Computed values

Task: estimate the DFT-r2SCAN result for tetragonal Zr$_{2}$C [P4$_{2}$/mnm, No. 136].
Answer: average volume per atom 17.2 Å³ per atom

Q: What does r²SCAN+U+rVV10 give for Cs2TlMnCl6 [Fm-3m]?
A: The average volume per atom is 29.5 Å³ per atom.

Task: estimate the r²SCAN+U result for triclinic Mn$_{4}$(P$_{4}$O$_{13}$)(PO$_{4}$)(P$_{2}$O$_{7}$) [P-1, No. 2].
Answer: average volume per atom 12.4 Å³ per atom

Task: estimate the DFT-r2SCAN result for K2BaPuO4 [P2/m].
Answer: average volume per atom 18.6 Å³ per atom

Q: What does DFT-r2SCAN give for Ba2SrAlSi2 [Ibam]?
A: The average volume per atom is 32.6 Å³ per atom.

Q: What does r²SCAN+U give for BaY2CuO5 [Pnma]?
A: The average volume per atom is 13.7 Å³ per atom.
Experiment gives it a volume of 13.65 Å³/atom (diffraction).

Q: What does DFT-r2SCAN give for tetragonal YPtAsO [P4/nmm, No. 129]?
A: The average volume per atom is 16.9 Å³ per atom.

Q: What does DFT-r2SCAN give for monoclinic Nd$_{5}$Ir$_{2}$ [C2/c, No. 15]?
A: The average volume per atom is 28.9 Å³ per atom.